First-principles data

* Ta6AgAu (Pm-3, No. 200): r²SCAN formation energy 0.10 eV/atom
* D022 VPt3 (I4/mmm): PET-OMat-S (machine-learned potential) formation energy -0.46 eV/atom [lab value: formation enthalpy = -0.284 eV/atom (direct synthesis calorimetry at 1473 K)]
* Ga2In2As3Sb (P3m1): r²SCAN formation energy -0.33 eV/atom
* Ba2Mg6PbSi2 (Cm, No. 8): SevenNet-l3i5 (machine-learned potential) formation energy -0.23 eV/atom
* NaVS2 (R3m, No. 160): PBEsol (remark: not the ground state) formation energy -1.03 eV/atom
* C12H4N2Se2 (P-1, No. 2): r2SCAN+D3(BJ) formation energy 0.27 eV/atom
* AgCu2Al3In (Amm2): LDA (remark: doubtful: it includes the strain energy of another functional's geometry) formation energy 0.02 eV/atom
* TaTi2SiC4 (P3m1, No. 156): HSE06 (remark: doubtful: it includes the strain energy of another functional's geometry) formation energy -0.17 eV/atom